Calculated properties

SrNiH6 (R-3m) by MACE-MPA-0 (machine-learned potential) (remark: without LO-TO splitting) => top zone-centre optical mode 1894 1/cm
LaRu2SiAs (I4mm) by PET-OMAD-S (machine-learned potential) => ΔEf -0.9 eV/atom
Al4Si4AsP3 (Cm) by r2SCAN meta-GGA => calculated density 2.570 g cm⁻³, mean nearest-neighbour distance 2.348 angstrom, lattice parameter a 20.32 angstrom, cell length b 3.887 angstrom, c-axis lattice parameter 6.727 angstrom, cell angle beta (conventional cell) 109.3 °
Ag4Zn2Si2Se7S (P1) by r2SCAN meta-GGA => effective mass of electrons 0.15 mₑ
AlSnSeS (Ima2) by DFT (PBEsol) => mean atomic volume 24 Å³ per atom
In4P2AsSb (P3m1) by CAM-B3LYP => calculated Eg^dir 2.452 eV
Hf3Zn (P4/mmm) by DFT (PBEsol) => ΔEf -0.1 eV/atom
RbCaSbCl6 (P312) by DFT (PBEsol) => mean atomic volume 33 Å³ per atom
TaPd (P4/nmm) by HSE06 hybrid DFT (remark: doubtful: it includes the strain energy of another functional's geometry) => ΔEf -0.5 eV/atom
MgZnHg2O4 (P-1) by DFT (PBEsol) => total (electronic + ionic) dielectric constant 14
tetragonal YNbO4, +2.4% biaxial strain parallel to (001), zero out-of-plane strain by DFT (PBEsol) (remark: without LO-TO splitting) => top zone-centre optical mode 768 1/cm; vs lab value: unstrained YNbO4 (M fergusonite (monoclinic), C2/c): highest zone-centre phonon = 832 cm⁻¹ (Raman-active modes only, Raman spectroscopy)
AsSeBr (P21/m) by DFT-LDA (remark: without LO-TO splitting) => top zone-centre optical mode 259 1/cm
SiPt (Pm-3m) by r2SCAN meta-GGA => mean atomic volume 14 Å³ per atom; vs lab value: SiPt (Pnma): volume = 14.79 Å³/atom (diffraction)
FePt2Ni (P4/mmm), +0.5% biaxial strain in the (001) plane by PET-OMat-S (machine-learned potential) (remark: without LO-TO splitting) => top zone-centre optical mode 220 1/cm
Mg2CdZnO4 (R-3m) by N12 => softest optical mode frequency at q = 0 (negative if unstable) 97.09 1/cm, mean high-frequency relative permittivity 4.143, static refractive index n(0) averaged over directions 2.035
BaYS2F (P4/mmm) by HSE06 hybrid DFT (remark: doubtful: it includes the strain energy of another functional's geometry) => ΔEf -2.9 eV/atom